Task: estimate the HSE06 result for SnGeTe2 [R3m].
Answer: calculated lowest direct bandgap 0.87 eV and calculated electronic band gap Eg with SOC included 0.46 eV

Q: What does HSE06 give for Gd3Ga5O12 [Ia-3d]?
A: The calculated lowest direct bandgap is 5.17 eV and the calculated electronic band gap Eg with SOC included is 5.14 eV.
In the lab, Gd3Ga5O12 (Ia-3d) shows a band gap of 5.7 eV (garnet, 298 K).

Task: estimate the HSE06 result for In6MoO12 [R-3].
Answer: calculated lowest direct bandgap 3.72 eV

Q: What does HSE06 give for Cd4Te2SeS [R3m]?
A: The calculated lowest direct bandgap is 0.97 eV and the calculated electronic band gap Eg with SOC included is 0.68 eV.

Task: estimate the r²SCAN result for copper strontium tin selenide (SrCu2SnSe4) [Ama2].
Answer: calculated lowest direct bandgap 0.74 eV

Task: estimate the HSE06 result for Sr2CaWO6 [P21/c].
Answer: calculated lowest direct bandgap 4.70 eV and calculated electronic band gap Eg with SOC included 4.61 eV
Experiment gives it a band gap of 3.51 eV (double perovskite, powder, optical gap quoted from earlier work).

Q: What does HSE06 give for Sr9Bi3Ir8O36 [R3]?
A: The calculated lowest direct bandgap is 0.56 eV.

Q: What does HSE06 give for chromium silicon tritelluride (CrSiTe3) [R-3]?
A: The calculated lowest direct bandgap is 1.28 eV.
Experimentally, it has a smallest direct gap of 1.2 eV.